formula  space group  expt.  method  remark  atomic volume [Å^3/atom]
PtVB  Cmcm, orthorhombic  -  DFT-PBEsol  -  11.0
Pb3ZnZr5  P63/mcm, hexagonal  -  BEEF-vdW  -  22.5
Ga2Al2PSb2As  Pmm2  -  DFT-PBEsol  -  25.0
CoRhZr2  Cmcm, orthorhombic  -  MACE-MPA-0 (machine-learned potential)  -  17.6
BaSr3Se3Te  Pmmm  -  MACE-MPA-0 (machine-learned potential)  -  34.5
W5TaMo3  Imm2  -  DFT-PBEsol  -  15.8
Sc3Hf2ZrN6  C2/m  -  DFT-r2SCAN  -  11.5
CoNa3O2  P42/mnm, tetragonal  -  DFT-HSE06  -  16.9
ZrNiAl-type RuScSi  -  -  DFT-r2SCAN  -  15.4
Zr2CoGe  P21/m  -  r²SCAN+rVV10  -  17.6
In2AlN2P  C2  -  DFT-r2SCAN  -  16.7
La2O3-type U2N3  -  volume = 13.82 Å³/atom (diffraction)  rVV10  -  14.1
CuPt-ordered GaP0.5As0.5  -  -  DFT (LDA)  -  21.2
ReRb2I6  Fm-3m, cubic  -  DFT-PBEsol  not the ground state  39.3
ZnPdSm  P-62m, hexagonal  -  DFT-r2SCAN  -  20.9
ordered Sn0.5Ge0.5O2  Pmmm, orthorhombic  -  DFT-PBEsol  -  10.9
LuTaN2O  Fmmm  -  DFT-r2SCAN  -  12.1
antiperovskite SnSr3O  -  -  optPBE-vdW  -  27.7
InPd7Sb2  I4/mmm, tetragonal  -  DFT-r2SCAN  -  17.9
CaMgAu5  I-4m2  -  PET-OMAD-S (machine-learned potential)  -  18.8
Ta5Mo  Cmmm  -  DFT-r2SCAN  -  17.6
Ti3Ge2  P4/mbm  -  MACE-MPA-0 (machine-learned potential)  -  16.0
Y2C  Fd-3m, cubic  Y2C (R-3m): volume = 22.71 Å³/atom (diffraction)  DFT-PBEsol  -  22.2
Sn4Au4Cu3In  C2/m, monoclinic  -  DFT-r2SCAN  -  19.5
SnHf8  I4/mmm, tetragonal  -  DFT-PBEsol  -  21.4
ordered Cs0.5K0.5AcCl4  Imma, orthorhombic  -  DFT-PBEsol  -  31.8
Ba2TaS2Se2  I4/mmm  -  PET-OMat-S (machine-learned potential)  -  27.7
GaMoTa2  P4/mmm, tetragonal  -  DFT-r2SCAN  -  16.5
ZnRuZr2  P4/mmm, tetragonal  -  DFT-r2SCAN  -  17.9
TaSnTiS6  Cm, monoclinic  -  r²SCAN+D3(BJ)  -  20.8
Pd2P  Fm-3m, cubic  -  DFT-PBEsol  -  15.0
RuCs2F2IBr3  Fmm2, orthorhombic  -  DFT-r2SCAN  -  34.5